With PBEsol, we obtain for trigonal Cs<sub>2</sub>PtC<sub>2</sub> in P-3m1, #164 (+4.5% uniaxial deformation along [0001], cell otherwise fixed) a lowest optical-branch frequency at the BZ center (negative for an imaginary mode) of 27.19 1/cm, a mean clamped-ion dielectric constant of 5.688 and a static refractive index n(0) averaged over directions of 2.385.

Calculations on rhombohedral InAl<sub>4</sub>N<sub>5</sub> in R-3m, #166 with PBEsol yield a volume of 9.1 Å^3/atom.

With PBEsol, we obtain for cubic AgCu<sub>2</sub>In in F-43m, #216 (remark: without LO-TO splitting) a highest-frequency Γ mode without LO–TO splitting of 176 1/cm.

With PBE, we obtain for monoclinic Ga<sub>3</sub>AlP<sub>4</sub> in Cm, #8 a length of lattice vector a of 14.45 angstrom, a b of 3.887 angstrom, a c-axis lattice parameter of 6.727 angstrom, a density ρ of 3.574 g/cc, a mean distance to the closest neighbouring atom of 2.382 angstrom and a lattice angle β of the conventional cell of 117.7 deg.

With PBEsol+D3, we obtain for a freestanding sheet of PbHgSe<sub>2</sub> (remark: doubtful) an ionisation energy of 5.76 eV.

Calculations on eta2-AlCu in C2/m (-2.4% biaxial strain in the (100) plane) with EAM (force field) yield a volume of 13.2 Å^3/atom. In experiments on unstrained AlCu (C2/m), the volume is 14.03 Å³/atom (diffraction).

Calculations on monoclinic InGaAlN<sub>3</sub> in Cm, #8 (Cm atomic arrangement with 57% mixed pairs) with PBEsol yield a relative energy taking the Cm atomic ordering with 71% unlike-species pairs as zero of 1.180 meV/atom.

With PBEsol, we obtain for hexagonal Tl<sub>3</sub>Br<sub>2</sub>I in P-6m2, #187 (-0.5% uniaxial strain parallel to [0001]) an avg. transverse strain ε<sub>T</sub> of 0.238 %.

Calculations on tetragonal Ca<sub>2</sub>TiTaO<sub>6</sub> in P4/mmm, #123 (P = 12 GPa) with PBE yield a density of states N(E) averaged over approximately E<sub>F</sub> ± 0.2 eV of 0.196 states/eV per atom.

Calculations on Pd2CoAl in P3m1 (at 2.5 GPa) with PBEsol yield a density of states N(E) averaged over approximately E<sub>F</sub> ± 0.2 eV of 0.890 states/eV per atom, a mean carrier speed at the Fermi energy of 2.976 10⁵ m/s, a spin polarization P close to the Fermi level of -46.45 % and a highest spin moment of any atom of 1.364 μB.

Calculations on rhombohedral SrPbF<sub>4</sub> in R-3m, #166 with SevenNet-l3i5 (machine-learned potential) (remark: without LO-TO splitting) yield a highest-frequency Γ mode without LO–TO splitting of 303 1/cm.

Calculations on tetragonal NaBiRu<sub>2</sub>O<sub>6</sub> in P4/mmm, #123 with PBE yield an enthalpy of formation of -1.02 eV atom⁻¹.

With PBEsol, we obtain for monoclinic cobalt monogermanide (shear strain of +4.5% between the [010] and [100] directions) a density of states N(E) averaged over approximately E<sub>F</sub> ± 0.2 eV of 0.568 states/eV per atom, a ΔE vs. the undeformed cell of 8.929 meV/atom and a shear stress τ of 4.907 GPa.

Calculations on chalcopyrite ZnSiP2 in I-42d with PBEsol yield a density ρ of 3.443 g/cc, a mean distance to the closest neighbouring atom of 2.278 angstrom, a length of lattice vector a of 5.357 angstrom, a c-axis lattice parameter of 10.45 angstrom and a Si-site bond length averaged over the 4 nearest neighbours of 2.255 angstrom. When it is measured, the density is 3.39 g/cm³ (X-ray) and a = 5.4, c = 10.44 Å.

With PBEsol, we obtain for ThRu2Si2 in I4/mmm an elastic stiffness coefficient c<sub>33</sub> of 272.6 GPa, an elastic stiffness coefficient c<sub>44</sub> of 93.70 GPa, a Voigt-Reuss-Hill Poisson ratio ν<sub>VRH</sub> of 0.281, a longitudinal sound velocity v<sub>l</sub> (polycrystalline) of 5.618 km s⁻¹, a v<sub>t</sub> (polycrystal) of 3.103 km s⁻¹ and a Debye temperature from elastic constants of 401.0 K.

Calculations on orthorhombic Na<sub>2</sub>ZnFeF<sub>7</sub> in Ima2, #46 with PBE+U yield a length of lattice vector a of 10.56 angstrom, a b of 7.624 angstrom and a c-axis lattice parameter of 7.334 angstrom.

Calculations on tetragonal SiWO<sub>5</sub> in I4mm, #107 with LDA+U yield a volume of 14.6 Å^3/atom.

Calculations on tetragonal LaAgPb<sub>5</sub> in P4/mmm, #123 ((001) in-plane biaxial strain of +1.5%) with PBE+D3(BJ) yield a density of states N(E) averaged over approximately E<sub>F</sub> ± 0.2 eV of 0.449 states/eV per atom.

With RPBE, we obtain for tetragonal Fe<sub>7</sub>Co<sub>4</sub>Ni<sub>3</sub> in P4/mmm, #123 (remark: doubtful: it includes the strain energy of another functional's geometry) an enthalpy of formation of -0.02 eV atom⁻¹.

With LDA, we obtain for rhombohedral Li<sub>2</sub>TaNbO<sub>6</sub> in R3, #146 (R3 atomic arrangement with 70% mixed pairs) a volume of 10.2 Å^3/atom.

Calculations on orthorhombic TiSi<sub>2</sub>O<sub>6</sub> in C222, #21 with HSE06 yield a calculated smallest valence-to-conduction band gap at the same k-point of 6.209 eV.

With PBEsol, we obtain for monoclinic Hg<sub>5</sub>ZnS<sub>5</sub>Se in P2, #3 a Hg-site bond length averaged over the 4 nearest neighbours of 2.569 angstrom.

With GFN1-xTB (tight binding), we obtain for tetragonal Cu<sub>3</sub>Cl<sub>2</sub>Br in I4/mmm, #139 a lowest optical-branch frequency at the BZ center (negative for an imaginary mode) of 53.93 1/cm.

Calculations on tetragonal lutetium orthoniobate in P-4m2, #115 (P = 20 GPa) with PET-MAD-S 1.6 (machine-learned potential) yield a volume of 10.1 Å^3/atom.

Calculations on hexagonal diamond Si in P63/mmc with SCAN yield a longitudinal sound velocity v<sub>l</sub> (polycrystalline) of 9.028 km s⁻¹, a v<sub>t</sub> (polycrystal) of 5.397 km s⁻¹ and a Debye temperature from elastic constants of 655.5 K. In the lab, Si (Fd-3m) shows a longitudinal speed of sound of 8430 m/s and a transverse speed of sound of 5.84 km/s (approximate, anisotropic). In the lab, Si (diamond, Fd-3m) shows a Debye temperature of 647 K (0 K).

Calculations on orthorhombic Be<sub>3</sub>ZnO<sub>4</sub> in Amm2, #38 (shear strain of +1.2% between the [001] and [010] directions) with PET-OMAD-S+D3(BJ) (machine-learned potential) yield a ΔE vs. the undeformed cell of 0.132 meV/atom and a shear stress τ of 0.441 GPa.

With r2SCAN+D3(BJ), we obtain for CsCl-type caesium bromide (P = 3 GPa) a volume of 34.7 Å^3/atom.

Calculations on cubic Cs<sub>2</sub>TaNbO<sub>6</sub> in Fm-3m, #225 with MACE-MPA-0 (machine-learned potential) yield a volume of 14.4 Å^3/atom.

With PBEsol, we obtain for orthorhombic Ca<sub>2</sub>ScNbO<sub>6</sub> in Pmm2, #25 (remark: doubtful) a conduction-band effective mass of 0.95 m0.

With PBEsol, we obtain for Mg2ZnO3 in P-3m1 a length of lattice vector a of 3.476 angstrom, a c-axis lattice parameter of 12.77 angstrom, a density ρ of 4.025 g/cc, a mean distance to the closest neighbouring atom of 2.007 angstrom, a min. O–1NN distance of 2.007 angstrom and a maximum distance from O to its first-shell neighbors of 2.179 angstrom.

With LDA (VWN), we obtain for orthorhombic ZrNbSi<sub>2</sub> in Pmmm, #47 (P = 7.5 GPa) a density of states N(E) averaged over approximately E<sub>F</sub> ± 0.2 eV of 0.550 states/eV per atom.

With PBEsol, we obtain for cubic Ca<sub>3</sub>ZnO<sub>4</sub> in Pm-3m, #221 a B<sub>0</sub> of 125 GPa.